First-principles data

tetragonal BaNi2As2 (uniaxially strained by -1% along [001]) was studied in MACE-MPA-0 (machine-learned potential), where its volume equals 20.1 Å³ per atom.
Na2ZnSi2O6 in Fdd2 was studied in DFT (PBE), where its volume equals 13.4 Å³ per atom. In the lab, it shows a volume of 12.87 Å³/atom (diffraction).
Within DFT-LDA, Cu3PbO4 in Cm is found to have a DOS within ~0.2 eV of EF of 0.343 states/eV per atom.
MoSn2S2Se4 in P-3m1 (at 3 GPa) was studied in DFT (PBE), where its calculated band gap equals 0.00 eV.